Simulation summary

According to PBEsol+DMFT, Cu4FeS5 (I-4, #82) has a max. long-lived d moment (PM state) of 2.136 μB and a maximum instantaneous local moment of a d shell of 2.644 μB.

At the HSE06 level, CdMnSi (P4/nmm, #129) (on the lattice of MgMnSi) (remark: doubtful) shows an incompressibility of 24 GPa.

At the HSE06 level, PdS2 (Pnnm, #58) (+3.6% biaxial strain in the (100) plane, other dimensions held) shows a calculated VBM–CBM gap of 0.00 eV. In experiments on unstrained PdS2 (Pbca), the band gap is 0.7 eV.

According to PBEsol, Hf5C3P2 (R-3m) has a ΔE_f of -1.15 eV per atom.

According to PBEsol, BaCu2Si (Pmmn, #59) has a D(E) averaged from about 0.2 eV below to about 0.2 eV above E_F of 0.398 states/eV per atom.

At the AK13 level, ZrMo2O8 (P-3m1) (-1% uniaxial strain along [1-100]) shows an average electron effective mass of 0.96 mₑ.

At the mTASK level, AsBr2F (Cm, #8) (on the lattice of AsFCl2) shows an orientationally averaged effective hole mass (harmonic average) of 1.327 mₑ.

At the rVV10 level, C26H12S8 (P-1, #2) shows a lattice parameter a of 5.999 Å, a cell length b of 13.44 Å, a lattice constant c of 15.22 Å, a crystal density of 1.669 g cm⁻³, an average nearest-neighbor distance ⟨d_NN⟩ of 1.294 Å and a shortest center-to-vertex distance in the S coordination polyhedron of 1.721 Å. In experiments on C26H12S8 (P-1), a = 6.033, b = 13.627, c = 15.26 Å (single crystal, 113 K, single-crystal X-ray diffraction, on the paper's own axes).

According to rVV10, InPd2Te (P-6m2, #187) has a calculated VBM–CBM gap of 0.00 eV.

According to r2SCAN+rVV10, Se2W (P-6m2, #187) (at 2 GPa) has a ΔV/V of -4.221 %.

According to r²SCAN, GeSiSn2 (R-3m, #166) has an atomic volume of 28.0 Å³ per atom.

At the BEEF-vdW level, HgS7Zn6 (R3m, #160) shows an orientationally averaged effective hole mass (harmonic average) of 0.588 mₑ.